Computed values

Crystal  Space group  System  Method  Result  experiment
Ta₅Fe intermetallic  P4/mmm, tetragonal  (101) facet, d_slab = 6.0 Å  PBEsol+DMFT  long-time d-shell moment in the paramagnet (maximum over sites) 0.606 μB; maximum instantaneous local moment of a d shell 1.915 μB; quasiparticle mass enhancement 1.200  -
VPd₃ intermetallic  Pm-3m, cubic  -  MEAM (force field)  volume per atom 14.5 Å³ per atom  VPd3 (I4/mmm): volume 14.34 Å³/atom (diffraction)
rubidium lithium rhodium hydride (Rb₂LiRhH₆)  P-3m1, trigonal  (11-20) facet, d_slab = 8.9 Å  HISS  theoretical lowest direct band-gap energy E_dir 4.147 eV  -
barium lanthanum telluride (BaLaTe₂)  R-3m, rhombohedral  (10-10) facet, d_slab = 6.7 Å  r²SCAN  average DOS within approximately ±0.2 eV of the Fermi level 0.761 states/eV per atom  -